DFT results

Compound; Space group; Theory; Result; lab value
spinel HgCr2Se4; -; r2SCAN meta-GGA; a-axis length 10.829 angstrom; a = 10.753 Å (cubic)
In2BP3O12; P6_3/m; revPBE; "a-axis length 8.396 angstrom; c-axis lattice parameter 7.979 angstrom"; a = 8.17, c = 7.737 Å (293 K, diffraction)
tetragonal CsAuI3 perovskite; -; r²SCAN+D3; "a-axis length 8.257 angstrom; c-axis lattice parameter 12.074 angstrom"; a = 8.285, c = 12.085 Å (tetragonal distorted perovskite, single crystal, 298 K, single-crystal X-ray diffraction)
NbFeSb half-Heusler; -; r²SCAN+rVV10; a-axis length 5.908 angstrom; a = 5.949 Å (polycrystal, 95.1% dense, X-ray diffraction)
Gd2CuO4; I4/mmm; revPBE+D3; "a-axis length 3.885 angstrom; c-axis lattice parameter 11.793 angstrom"; a = 3.89, c = 11.85 Å (tetragonal)
SrGa2S4; Fddd; AM05; "a-axis length 12.191 angstrom; cell length b 20.489 angstrom; c-axis lattice parameter 20.978 angstrom"; a = 12.222, b = 20.501, c = 20.843 Å (orthorhombic layered, single crystal, 293 K, Fddd setting, single-crystal XRD, on the paper's own axes)
cubic perovskite CsCaCl3; Pm-3m; HSE06 hybrid DFT; a-axis length 5.442 angstrom; a = 5.396 Å (perovskite)
RbCoF3; Pm-3m; DFT (PBE); a-axis length 4.175 angstrom; a = 4.127 Å (cubic perovskite)
NaH; Fm-3m; r²SCAN+D4; a-axis length 4.781 angstrom; a = 4.88 Å (rock salt, X-ray diffraction)
V2CAs MAX phase; -; B3LYP; "a-axis length 3.135 angstrom; c-axis lattice parameter 11.232 angstrom"; a = 3.11, c = 11.3 Å (MAX phase)
Lu5Ge3; P63/mcm; r2SCAN meta-GGA; "a-axis length 8.242 angstrom; c-axis lattice parameter 6.189 angstrom"; a = 8.24, c = 6.17 Å (hexagonal)
FeB-type MnB; -; DFT-LDA; "a-axis length 5.293 angstrom; cell length b 2.935 angstrom; c-axis lattice parameter 4.017 angstrom"; a = 5.56, b = 2.977, c = 4.145 Å (diffraction, on the paper's own axes)
NaBO2; R-3c; AM05; "a-axis length 11.951 angstrom; c-axis lattice parameter 6.546 angstrom"; a = 11.925, c = 6.439 Å (X-ray diffraction)
RhAs3; Im-3; vdW-DF-cx; a-axis length 8.476 angstrom; a = 8.443 Å
Cu2NiSn; Fm-3m; HSE06+D3; a-axis length 5.915 angstrom; a = 5.966 Å
half-Heusler HfPdSn; F-43m; r²SCAN+rVV10; a-axis length 6.301 angstrom; a = 6.299 Å (diffraction)
Hg3AsS4Br; P63mc; DFT (PBE); "a-axis length 7.562 angstrom; c-axis lattice parameter 10.272 angstrom"; a = 7.437, c = 9.347 Å (single crystal, 293 K, single-crystal X-ray diffraction)
alpha-Sr3(PO4)2; R-3m; rVV10; "a-axis length 5.434 angstrom; c-axis lattice parameter 19.941 angstrom"; a = 5.378, c = 19.754 Å (diffraction)
zinc blende CuF; -; r2SCAN meta-GGA; a-axis length 4.780 angstrom; -
Co2B; I4/mcm; optB86b-vdW; "a-axis length 4.930 angstrom; c-axis lattice parameter 4.229 angstrom"; a = 5.014, c = 4.219 Å (Guinier powder XRD)
Ba3Er2P4S16; Pbcn; SCAN; "a-axis length 19.219 angstrom; cell length b 10.287 angstrom; c-axis lattice parameter 12.617 angstrom"; a = 19.078, b = 10.241, c = 12.568 Å (293 K, diffraction, on the paper's own axes)
Nd3Te4; I-43d; revPBE+D3; a-axis length 9.361 angstrom; a = 9.43 Å (Th3P4 type)
wurtzite MgTe; P6_3mc; BEEF-vdW; "a-axis length 4.628 angstrom; c-axis lattice parameter 7.565 angstrom"; a = 4.54, c = 7.39 Å (wurtzite, 298 K)
InCl3; C2/m; optB88-vdW; "a-axis length 6.464 angstrom; cell length b 11.180 angstrom; c-axis lattice parameter 6.286 angstrom; β 109.68 °"; a = 6.415, b = 11.09, c = 6.292 Å (229.99 K, X-ray diffraction, on the paper's own axes)